Simulation summary

- ordered W0.25Mo0.75S1.5Te0.5 (No. 6), Fe substituting for Mo (FeMo) (site 1 of 3), substitution level 1/6: r2SCAN+rVV10 lattice constant a 5.634 Å, lattice constant b 3.254 Å, lattice constant c 13.09 Å, mean distance from the doped site to its 6 nearest neighbours 2.458 Å, change in volume per atom -0.428 %
- YAsTe (No. 129), neutral As antisite on the Te site (AsTe), 48-atom supercell, referenced to the pure elements: DFT (PBEsol) (remark: doubtful: the cells may differ in a second way, such as a distortion that only some of them made, so their differences needn't come from the stated change) defect formation energy 1.0 eV
- Al4Pt3IrY2 (No. 115), Ta substituting for Y (TaY), substitution level 1/8: r2SCAN meta-GGA lattice constant a 4.139 Å, lattice constant c 10.46 Å, change in volume per atom -0.974 %
- Sc3InGaN5 (R3m), neutral Sc vacancy (site 2 of 3), 40-atom cell: r2SCAN meta-GGA mean outward shift of the defect site's first shell of neighbours 0.130 Å, largest shift of a host atom 0.134 Å
- Co3Ru (No. 187), (11-20) face, 7.7 Å slab: DFT (PBEsol) density of states within about 0.2 eV of the Fermi level 1.272 states/eV per atom, spin polarisation near the Fermi level -27.57 %, largest spin moment on one atom 1.896 μB
- MnSrSi (No. 129), (100) face, 5.9 Å slab: r2SCAN meta-GGA net moment 0.8 μB/atom
- ordered Hf0.5Zr4.5Ga3O (No. 12), intermediate pair: HSE06 hybrid DFT density of states within about 0.4 eV of the Fermi level 0.418 states/eV per atom
- MnS2 (P63mc), sheet, 1 layer: MS1 (remark: doubtful: so small a gap may close between the k-points) theoretical band gap 0.1 eV; vs experimental value: bulk MnS2 (Pa-3): band gap 2.0 eV (approximate value quoted from Zhou et al.)
- AgNCO (No. 11), As substituting for Ag (AsAg), substitution level 1/8: r2SCAN+rVV10 lattice constant a 3.216 Å, lattice constant b 6.196 Å, lattice constant c 5.771 Å, mean distance from the doped site to its 2 nearest neighbours 2.189 Å, change in volume per atom 2.514 %
- CdCa2Sb2 (No. 36), (010) face, 8.6 Å slab: HSE12+SOC ionization energy 3.5 eV
- Sn2AuLi2 (No. 141), (001) face, 14.7 Å slab: PBEsol+D3 work function 3.8 eV
- ordered Cd0.8Hg0.2S0.8Se0.2 (No. 160), (11-20) face, 4.2 Å slab: r2SCAN+D3(BJ) electron affinity 3.9 eV
- Pb3HfZr2O9 (P3m1), Sn substituting for Pb (site 3 of 3), 1 in 9: SevenNet-l3i5 (machine-learned potential) substitution energy 0.1 eV
- BiSc3Se4S2 (No. 11): DFT (PBEsol) volume 22 Å³/atom
- ordered W0.8Mo0.2S1.2Te0.8 (No. 8), freestanding sheet, 2 monolayers: DFT-LDA mean electron mass 0.63 m_e
- Y4PoTe3 (No. 221): DFT (PBEsol) density of states within about 0.4 eV of the Fermi level 0.556 states/eV per atom, highest zone-centre vibration of the computed cell 174.2 cm⁻¹
- LiNbO3-type ZnGeO3, Ga substituting for Zn (GaZn), substitution level 1/8: AM05 (remark: doubtful: it includes the strain energy of another functional's geometry) substitution energy 0.0 eV
- LaSrSi3 (No. 63): PET-MAD-S 1.6 (machine-learned potential) lowest optical phonon at the zone centre (negative if imaginary) 55.27 cm⁻¹
- Ag3Au2 (No. 71), (010) face, 6.1 Å slab: MS-B86bl work function 4.4 eV
- Cu2NiRu (No. 160), (11-20) face, 6.4 Å slab: HSE03 spin polarisation near the Fermi level -20.32 %, largest spin moment on one atom 1.180 μB
- Zn8Ag3La3 (No. 12), neutral missing Ag atom (VAg) (next to 4 Ag and 4 Zn), calculated in a cell of 28 atoms: DFT (PBEsol) density of states within about 0.4 eV of the Fermi level 0.600 states/eV per atom
- RuO3 (P6322), (11-20) surface, 9.4 Å film: HSE12 (remark: doubtful: it includes the strain energy of another functional's geometry) surface energy 0.0 J/m2
- PtCuF6 (No. 2), Cr substituting for Pt (CrPt), substitution level 1/6: HSE06 hybrid DFT theoretical gap between filled and empty levels 2.468 eV, net spin moment of the cell 8 μB, largest spin moment on one atom 1.724 μB
- AlCu6Mg (No. 187), neutral missing Cu atom (VCu) (site 1 of 2), 24-atom supercell, referenced to the pure elements: r2SCAN meta-GGA defect formation energy 0.8 eV
- Ag6YMg (No. 12): GAM density of states within about 0.4 eV of the Fermi level 0.392 states/eV per atom
- Sn2HfSiO8 (No. 71): r2SCAN meta-GGA energy of formation -2.5 eV/atom
- TlSmSe2 (No. 166): HSE06 hybrid DFT (remark: doubtful: the run may have ended in a false, metastable or unconverged electronic or spin state) net moment 1.3 μB/atom
- MoNbTi6C4 (No. 160), Pb substituting for Ti (PbTi) (site 1 of 2), substitution level 1/12: DFT (PBEsol) density of states within about 0.4 eV of the Fermi level 0.703 states/eV per atom
- In2Si2O7 (No. 12), Se substituting for Si (SeSi), substitution level 1/6: HISS theoretical widest gap near the Fermi level 4.653 eV, theoretical gap between filled and empty levels 4.653 eV
- HfAu (No. 129), neutral H interstitial (H(i)), 32-atom supercell, referenced to the pure elements: r2SCAN meta-GGA defect formation energy -0.8 eV
- NiMnF6 (No. 148): r2SCAN+rVV10 (remark: doubtful: it includes the strain energy of another functional's geometry) energy of formation -2.6 eV/atom
- ordered Ba0.5Sr0.5AlNbO5 (No. 5): SevenNet-0 (machine-learned potential) transverse speed of sound in a polycrystal 3.257 km/s, elastic Debye temperature 447.6 K